Computed values

DFT-HSE06 run on Ba₃In₂O₆ (I4/mmm, no. 139), cesium dopant on a barium site (CsBa) (22-fold site), 1 in 9 finished: theoretical largest energy gap near the Fermi level = 1.773 eV, theoretical highest occupied to lowest unoccupied eigenvalue gap = 0.000 eV, total magnetization of the cell = 1 μ_B, largest on-site spin moment = 0.375 μ_B; vs experimental value: undoped Ba3In2O6 (tetragonal, I4/mmm): band gap = 2.8 eV (powder)